Calculated properties

We ran HSE on IrNiCuAl (Pmmm, #47) and found that its computed energy gap is 0.00 eV. When Sb2AsTe (P2/m, #10) (P2/m order with 67% unlike pairs) is calculated with r²SCAN (remark: doubtful), the computed energy gap is 0.00 eV. We ran revTPSS on CsRbMnCl4Br2 (I-4m2, #119) (on the lattice of CsKMnCl4Br2) and found that its computed energy gap is 0.99 eV. We ran optB88-vdW+SOC on Ti5Ru6Al (Immm, #71) and found that its computed energy gap is 0.00 eV. Measurements on AlGaO3 (alloy, R-3c) find a band gap of 6.45 eV (film, XPS energy-loss onset). When AlGaO3 (C2/c) (+1.6% biaxial strain in the (001) plane, other dimensions held) is calculated with DD-r2SCANH, the computed energy gap is 6.03 eV. Experimentally, LaLuO3 (Pnma) has an optical gap of 5.6 eV (perovskite). When LaLuO3 (Pnma, #62) is calculated with sX-LDA, the computed energy gap is 6.32 eV. We ran HSE on Ga5Al3N7As (P3m1) and found that its computed energy gap is 0.00 eV. When Sc4TiSe3 (Cmmm) is calculated with HSE (remark: not the ground state), the computed energy gap is 0.00 eV. When Ga2AlB3N6 (P-62m) is calculated with SOGGA, the computed energy gap is 1.90 eV. We ran MS-B86bl on LaRuGe2 (P2_1/m, #11) and found that its computed energy gap is 0.00 eV. We ran r2SCAN+D3(BJ) on Se2Te (C2, #5) and found that its computed energy gap is 0.79 eV. In experiments on unstrained SiO2 (quartz, P3121), the band gap is 9.0 eV (approximate). When orthorhombic tridymite (SiO2) (C222_1, #20) (+0.8% biaxial strain in the (010) plane) is calculated with DSH, the computed energy gap is 10.59 eV. When Zn2HgSSe2 (Cmc2_1, #36) is calculated with SCAN0, the computed energy gap is 2.53 eV. We ran HSE on Ba4CaTe5 (R-3m) and found that its computed energy gap is 2.25 eV. When C4MnNS5 (C2/c, #15) (at 2 GPa) is calculated with HSE, the computed energy gap is 1.65 eV. We ran DFT-LDA on Ta5Au3 (P4/mmm) and found that its computed energy gap is 0.00 eV. When La4Y3AlO12 (P-1, #2) (+2.4% biaxial strain in the (100) plane) is calculated with r²SCAN, the computed energy gap is 4.60 eV. When Au2LiSb (P4/mmm) is calculated with HSE, the computed energy gap is 0.00 eV. Measurements on GaAs0.75Sb0.25 (alloy, F-43m) find a band gap of 1.08 eV (film, 300 K, photoemission). When Ga4SbAs3 (Cmc2_1, #36) is calculated with GW (G0W0 from r2SCAN), the computed energy gap is 1.01 eV. When Ta2Sn2S7Se (P3m1, #156) is calculated with HSE06+D3(BJ), the computed energy gap is 0.00 eV. We ran HSE on Ga4BP5 (R3m, #160) (at 3 GPa) and found that its computed energy gap is 1.48 eV. When CGa4I6O (R3m) (at 1 GPa) is calculated with DD-r2SCANH+SOC, the computed energy gap is 2.52 eV. We ran r²SCAN on MgHgZn2Te4 (R3m, #160) and found that its computed energy gap is 0.95 eV. When Ga6NP5 (P3m1, #156) (+1% biaxial strain in the (0001) plane, other dimensions held) is calculated with HSE, the computed energy gap is 0.42 eV.